Ge8SiC7 (P3m1), -0.8% biaxial strain in the (0001) plane by r2SCAN+rVV10 → lattice constant a 2.899 angstrom, unit-cell edge length c 29.52 angstrom, ρ 5.357 g/cm3, mean NN distance 1.889 angstrom, distance from carbon to the closest atom in its first coordination shell 1.579 angstrom, longest C–neighbour distance in the first coordination sphere 1.980 angstrom
intermetallic ScNi6Bi (P4/mmm) by HSE06 hybrid DFT → theoretical E_gap 0.00 eV
KCO2H (Cmcm), (100) plane strained biaxially by -1% by r2SCANh → theoretical minimum direct band gap 5.816 eV, median of the energy distribution of optical transitions 14.42 eV
barium magnesium copper arsenide (Ba3Mg2Cu2As4) (P-3m1) by SevenNet-l3i5+D3(BJ) (machine-learned potential) → single-crystal elastic constant C44 30.94 GPa, Hill-averaged Poisson ratio 0.270, speed of sound (longitudinal, polycrystalline) 4.164 km s⁻¹, transverse elastic wave velocity in the polycrystal 2.337 km s⁻¹, elastic-constant Debye temperature TD 263.4 K
LaBr3 (R-3) by rVV10 → V/N 39.2 Å3/atom; vs measured: LaBr3 (P63/m): volume = 30.98 Å³/atom (diffraction)
BaSiTe3 (C2/m) by r2SCAN meta-GGA → theoretical E_gap 1.22 eV
intermetallic Pd4Cu3Sn2 (C2/m), (100) plane strained biaxially by -2% by HISS → V/N 14.7 Å3/atom
Ba2Ca2Zn2AsPBi2 (Cm), at 4.5 GPa by HSE06 hybrid DFT → theoretical E_gap 0.64 eV
niobium germanide (Nb5Ge3) (I4/mcm), (100) plane strained biaxially by +0.5% by HSE12s → DOS within ~0.4 eV of EF 0.359 states/eV per atom
intermetallic Sc2IrAgAl4 (Amm2), (010) plane strained biaxially by -1% by DFT (PBEsol) → DOS within ~0.2 eV of EF 0.462 states/eV per atom, E_strain 2.109 meV atom⁻¹, avg. in-plane stress (+ = tension) -1.864 GPa
Heusler Co2MnSi (Fm-3m), (001) plane strained biaxially by +2.4% by HSE06 hybrid DFT → theoretical E_gap 0.00 eV; vs measured: unstrained Co2MnSi (full-Heusler, Fm-3m): band gap = 0 eV (metallic, no gap)
rubidium strontium chloride (RbSrCl3) (P4/mbm) by r2SCAN meta-GGA → V/N 34.1 Å3/atom
intermetallic Rh3NiGa2 (P-3m1), -2% axial strain in the [1-100] direction by r2SCAN meta-GGA → mean transverse strain ε_trans 0.724 %
lanthanum niobium oxide (La5Nb2O12) (C2/m) by vdW-DF-cx (remark: doubtful: the cell may not be fully relaxed) → DOS within ~0.4 eV of EF 0.111 states/eV per atom
Ti6P2O (C2/m) by DFT (PBEsol) → E_f -1.42 eV/atom
LiBGeS4 (I-4), I-4 order with 78% unlike pairs by r2SCAN meta-GGA → theoretical E_gap 1.90 eV
potassium lanthanum iron chloride (KLaFeCl6) (P312) by WC → max. atomic spin moment ms 3.590 μ_B
zircon-type VLaO4, +2% axial strain in the [100] direction by DFT (PBEsol) → theoretical E_gap 3.04 eV; vs measured: VLaO4 (P21/c): optical gap = 3.4 eV (roughly, from a Tauc plot that assumes an indirect gap, at room temperature, by diffuse reflectance, on a polycrystal)
titanium selenide (TiSe3) (Cmcm) by rev-vdW-DF2 → E_f -0.86 eV/atom
stillwellite-type SrBPO5 (P3221) by HSE06 hybrid DFT → theoretical minimum direct band gap 7.464 eV, median of the energy distribution of optical transitions 15.29 eV
intermetallic PtAg15 (P-6m2) by PET-OMAD-S (machine-learned potential) → Voigt–Reuss–Hill shear modulus 41.97 GPa, aggregate Young's modulus Y (VRH) 112.9 GPa, single-crystal elastic constant C11 183.3 GPa, single-crystal elastic constant C12 98.76 GPa, single-crystal elastic constant C13 84.04 GPa, single-crystal elastic constant C33 193.8 GPa
CuCrO4 (Cmcm), -0.8% uniaxial strain along [100] by r2SCAN meta-GGA → mean NN distance 1.710 angstrom, distance from oxygen to the closest atom in its first coordination shell 1.642 angstrom, longest O–neighbour distance in the first coordination sphere 1.697 angstrom, mean transverse strain ε_trans 0.343 %
C22H12N2O2S (P-1), at 3 GPa by HSE06+D3(BJ) (remark: doubtful: the cell isn't fully relaxed) → theoretical E_gap 1.30 eV
intermetallic La3YIn4 (P4/mmm), +4.5% axial strain in the [100] direction by DFT (PBEsol) → theoretical E_gap 0.00 eV
scandium gallium nitride (Sc4GaN5) (I4/m) by r2SCAN meta-GGA → ρ 4.771 g/cm3, mean NN distance 2.211 angstrom, lattice constant a 7.046 angstrom, unit-cell edge length c 4.481 angstrom, Ga-site bond length averaged over the 6 nearest neighbours 2.218 angstrom
Al6Pb5 (R-3c) by vdW-DF-cx (remark: doubtful: it includes the strain energy of another functional's geometry) → E_f 0.37 eV/atom
TaAsP (P2/c), -1.6% axial strain in the [010] direction by r2SCAN meta-GGA → longest P–neighbour distance in the first coordination sphere 2.971 angstrom, mean transverse strain ε_trans 0.286 %
lanthanum manganese germanide (LaMnGe) (P4/nmm), uniaxial strain ∥ [001]: +2%, transverse dimensions constant by HSE06 hybrid DFT → DOS within ~0.2 eV of EF 0.381 states/eV per atom, spin polarization P close to the Fermi level -59.71 %, max. atomic spin moment ms 3.996 μ_B; vs measured: unstrained LaMnGe (P4/nmm): ordered moment = 2.41 μB (for Mn, 280 K, neutron powder diffraction)
thallium titanium oxide (Tl2Ti2O7) (C2/m), in the In2Ti2O7 lattice by HSE06 hybrid DFT → theoretical minimum direct band gap 3.733 eV
intermetallic ScRuIn5 (P4/mmm) by rMS-RPBEl → theoretical E_gap 0.00 eV
GeSi6C (Amm2) by HSE06 hybrid DFT (remark: doubtful: it includes the strain energy of another functional's geometry) → E_f 0.25 eV/atom
AgCs2SbF6 (Fm-3m), in the Cs2KSbF6 lattice by HSE06 hybrid DFT → energy at which optical absorption first reaches 10 per micrometre 4.163 eV, reflectivity R(λ = 589 nm) 5.751 %, optical constant n at 589 nm 1.631, Im(ñ) at 589 nm 0.000, optical constant n at 193 nm 1.006, Im(ñ) at 193 nm 0.390